{"formula": "AlB2-type ScB₂", "xc": "DFT-PBEsol", "average volume per atom [A^3/atom]": 10, "measured": "volume = 10.08 Å³/atom (diffraction)"}